DFT results

Ti5NbFe6 in Immm
functional: SevenNet-l3i5 (machine-learned potential)
cell volume per atom: 13 Å³ per atom

Cu3AsTe4 in Pmn2_1, No. 31, +1.5% biaxial strain parallel to (001)
functional: DFT (PBEsol)
cell volume per atom: 26 Å³ per atom

Sb2Te3 in R-3c
functional: DFT (r2SCAN)
cell volume per atom: 36 Å³ per atom
measured: Sb2Te3 (R-3m): volume = 31.24 Å³/atom (diffraction)

SrCaPd2Cd4Si2 in C2
functional: HSEsol
cell volume per atom: 21 Å³ per atom

CoAu3In3Sn in Pmm2, spins ferromagnetic
functional: DFT (PBEsol)
cell volume per atom: 19 Å³ per atom

cubic SrNbO3, under 10 GPa pressure
functional: MACE-MPA-0 (machine-learned potential)
cell volume per atom: 13 Å³ per atom
measured: SrNbO3 (Pnma) at ambient pressure: volume = 13.07 Å³/atom (diffraction)

TaWMo2Co12 in P-6m2, No. 187, -1% biaxial strain parallel to (0001)
functional: MACE-MPA-0 (machine-learned potential)
cell volume per atom: 12 Å³ per atom

Hf2FeSi in Cmcm, No. 63
functional: MACE-MPA-0 (machine-learned potential)
cell volume per atom: 16 Å³ per atom

C4H6N4O3S2 in P-1, No. 2
functional: r2SCAN+D3(BJ)-ATM
cell volume per atom: 11 Å³ per atom
measured: volume = 10.81 Å³/atom (100 K, diffraction)

ZrTi2GeO8 in Cm, No. 8, under 10 GPa pressure
functional: rigid-ion Morse (force field)
cell volume per atom: 11 Å³ per atom

Zr3Ti3C2N4 in Pmm2, -1.2% uniaxial strain along [010]
functional: DFT (r2SCAN)
cell volume per atom: 11 Å³ per atom

SiO2 (silicon(IV) oxide) in Ama2, No. 40
functional: Vashishta (force field)
cell volume per atom: 15 Å³ per atom
measured: SiO2 (P3121): volume = 12.58 Å³/atom (diffraction)

InGaAlSb3 in I4mm, No. 107
functional: DFT (r2SCAN)
cell volume per atom: 27 Å³ per atom

ScAl3P4S12Se4 in P1
functional: DFT (r2SCAN)
cell volume per atom: 24 Å³ per atom

Mg2Si (dimagnesium silicide) in Fm-3m, No. 225
functional: DFT (PBEsol)
cell volume per atom: 21 Å³ per atom
measured: volume = 21.22 Å³/atom (diffraction)

ScIrTiSi2 in C2/m
functional: DFT (PBEsol)
cell volume per atom: 16 Å³ per atom

CS2 (carbon bisulfide) in P4_2/mnm, No. 136, +1.5% biaxial strain parallel to (001)
functional: rVV10
cell volume per atom: 26 Å³ per atom

CuInTe2 in Pmn21
functional: PET-OMAD-S (machine-learned potential)
cell volume per atom: 30 Å³ per atom
measured: CuInTe2 (I-42d): volume = 29.33 Å³/atom (diffraction)

Mg2AgAu3Zn10 in Cm, No. 8
functional: hybrid DFT (HSE06)
cell volume per atom: 16 Å³ per atom

UH2O4 in Cmce, No. 64, +3% biaxial strain parallel to (100)
functional: DFT (r2SCAN)
cell volume per atom: 11 Å³ per atom
measured: unstrained UH2O4 (Pbca): volume = 12.59 Å³/atom (diffraction)

HfMn2Ni9 in P4/mmm, No. 123
functional: PET-OMat-S (machine-learned potential)
cell volume per atom: 12 Å³ per atom

BaSrSn2Se4 in P2/m, No. 10
functional: DFT-LDA
cell volume per atom: 29 Å³ per atom

Pd (palladium) in Fm-3m, No. 225
functional: DFT (r2SCAN)
cell volume per atom: 15 Å³ per atom
measured: volume = 14.71 Å³/atom (diffraction)

Al4SnSiSe2 in I-4, No. 82
functional: mBEEF
cell volume per atom: 25 Å³ per atom